Simulation summary

compound  symmetry  case  theory  remark  result  lab value
orthorhombic RhIn$_5$  Pmma  -  r²SCAN  -  a-axis length 8.891 Å; lattice parameter b 4.124 Å; c-axis length 7.419 Å  -
trigonal Hf$_3$Ti$_3$Ge$_2$Si  P31m  -  r²SCAN  -  DOS near E$_F$ (about ±0.4 eV) 0.556 states/eV per atom  -
monoclinic Zr$_5$Te$_2$S$_2$  C2/m  -  r²SCAN  -  crystal density 6.332 g/cm3; mean distance to the closest neighbouring atom 2.719 Å; a-axis length 14.69 Å; lattice parameter b 3.712 Å; c-axis length 9.959 Å; cell angle beta (conventional cell) 131.5 degrees  -
trigonal UPdIn  P31m  -  r²SCAN  -  DOS near E$_F$ (about ±0.4 eV) 1.138 states/eV per atom; spin polarization near E$_F$ 53.44 %; maximum spin magnetic moment on a single atom 2.486 Bohr magnetons  UPdIn (ZrNiAl type, P-62m): ordered moment = 1.5 μB (single crystal, for U, square-up +-++- structure below 8.5 K, neutron diffraction)
CsBeF3  P212121  (001) surface, 19.4 Å film  r²SCAN  doubtful  calculated bandgap 7.33 eV  -
cubic Nb$_6$IrNi  Pm$\bar{3}$  silver at the iridium position, 1 in 4  OFR2  -  DOS near E$_F$ (about ±0.4 eV) 0.981 states/eV per atom  -
hexagonal La$_2$AgSi$_3$(11$\bar{2}$0)  P$\bar{6}$m2  6.3 Å film  r²SCAN  -  mean distance to the closest neighbouring atom 2.648 Å; separation of the film's two opposite outermost atomic planes 4.588 Å; minimum distance between any two atoms 2.353 Å  -
orthorhombic ZrIr$_6$Al$_5$(010)  Cmmm  6.3 Å film  r²SCAN  -  specific surface energy 2.42 J m⁻²  -
Ti2GeO6  P42/mnm  (001) surface, 13.2 Å film  TASK  -  calculated bandgap 2.28 eV  -
orthorhombic IrSbS(100)  Pca2$_1$  6.0 Å film  HSE  -  calculated bandgap 0.88 eV  -
rhombohedral LaCoO$_3$  -  -  MS1  doubtful: it includes the strain energy of another functional's geometry  formation enthalpy -2.57 eV atom⁻¹  formation enthalpy = -1232 kJ/mol (powder, 298.15 K, acid solution calorimetry)
orthorhombic CdZn$_3$Se$_4$  Pmm2  indium at the zinc position (site 2 of 2), 1 in 12  LDA  doubtful: it includes the strain energy of another functional's geometry  substitution energy E$_{sub}$ 1.34 eV  -
monoclinic AgH$_3$NBr(010)  P2$_1$/m  14.8 Å film  GGA-PBEsol  -  electron affinity χ 2.81 eV  -
Ti5Ga3  I4/mcm  (101) surface, 8.9 Å film  r²SCAN  -  DOS near E$_F$ (about ±0.2 eV) 0.654 states/eV per atom; spin polarization near E$_F$ 11.70 %; maximum spin magnetic moment on a single atom 1.227 Bohr magnetons  -
rhombohedral Hf$_6$TiC$_7$  R$\bar{3}$m  neutral carbon monovacancy (site 1 of 4), 42-atom cell, from the pure elements  PET-OMat-S (machine-learned potential)  -  defect formation energy 0.48 eV  -
triclinic Au$_2$Cu$_3$AgIn$_8$  P1  -  r2SCAN+D3(BJ)-ATM  doubtful: it includes the strain energy of another functional's geometry  ΔH$_{mix}$ relative to AuAg$_2$In$_4$ (C2/m) and AuCu$_2$In$_4$ (C2/m) 9.166 meV/atom  -
α-SrSiO$_3$  C2/c  silver at the strontium position (site 2 of 2), 1 in 6  vdW-DF-C09  doubtful: it includes the strain energy of another functional's geometry  substitution energy E$_{sub}$ 8.66 eV  -
monoclinic CdZn$_5$S$_5$Se  Cm  neutral zinc monovacancy (site 2 of 5), 36-atom cell, from the pure elements  AM05  doubtful: it includes the strain energy of another functional's geometry  defect formation energy 3.76 eV  -
tetragonal BaAuAgGe$_2$  I$\bar{4}$m2  -  GGA-PBEsol  -  formation enthalpy -0.47 eV atom⁻¹  -
SrPtZn  P-6m2  (11-20) surface, 8.6 Å film  HSE12s+SOC  -  calculated bandgap 0.00 eV  -
rhombohedral SnInSbTe$_4$  R3m  2D sheet, 1 layer  HSEsol  -  calculated bandgap 0.56 eV  -
monoclinic BaAgInP$_2$(110)  C2/m  8.1 Å film  BLYP  doubtful: it includes the strain energy of another functional's geometry  specific surface energy 0.34 J m⁻²  -
cubic Cs$_2$SrMgBr$_6$  Fm$\bar{3}$m  lanthanum at the strontium position, 25% La  DD-r2SCANH  -  calculated width of the largest electronic gap close to E$_F$ 4.847 eV; calculated energy gap between occupied and unoccupied states 2.132 eV; net spin magnetization integrated over the cell 1 Bohr magnetons; maximum spin magnetic moment on a single atom 0.484 Bohr magnetons  -
monoclinic Zr$_7$C$_3$N$_4$  Cm  silicon at the carbon position (site 2 of 3), 1 in 9  SCAN+rVV10  -  DOS near E$_F$ (about ±0.4 eV) 0.241 states/eV per atom  -
tetragonal CuGa$_2$Te$_4$(101)  I$\bar{4}$2m  10.3 Å film  r²SCAN  -  DOS near E$_F$ (about ±0.2 eV) 0.650 states/eV per atom  -
Pt7Cu5  Pmm2  neutral Pt vacancy (site 5 of 5), 36-atom cell  r²SCAN  -  average outward breathing displacement of the defect's nearest neighbours -0.054 Å; maximum displacement of a host atom from its unrelaxed position 0.062 Å  -
tetragonal RuRhNi$_2$(100)  I$\bar{4}$m2  7.2 Å film  r²SCAN  -  workfunction 5.04 eV  -
θ-Al$_2$O$_3$  -  molybdenum at the aluminum position (6-fold site), 1 in 12  GAM  -  calculated width of the largest electronic gap close to E$_F$ 2.349 eV; calculated energy gap between occupied and unoccupied states 2.349 eV  undoped Al2O3 (θ, C2/m): band gap = 7.4 eV
trigonal Hg$_3$Zn$_5$S$_3$Se$_5$  P3m1  -  HSE  -  calculated width of the largest electronic gap close to E$_F$ 0.878 eV; calculated energy gap between occupied and unoccupied states 0.878 eV  -
ScZr3N  Pm-3m  neutral Sc vacancy, 35-atom cell, from the pure elements  r2SCAN+rVV10+SOC  doubtful: it includes the strain energy of another functional's geometry  defect formation energy 2.62 eV  -
tetragonal CsCl$_2$  I4/mmm  barium at the cesium position, 1 in 10  GGA-PBEsol  doubtful: the cell's symmetry or starting geometry may have kept it from a lower structure  substitution energy E$_{sub}$ -2.27 eV  -
VRh3  Pm-3m  Y substituting for V, 1 in 8  HSE  -  DOS near E$_F$ (about ±0.4 eV) 0.451 states/eV per atom  -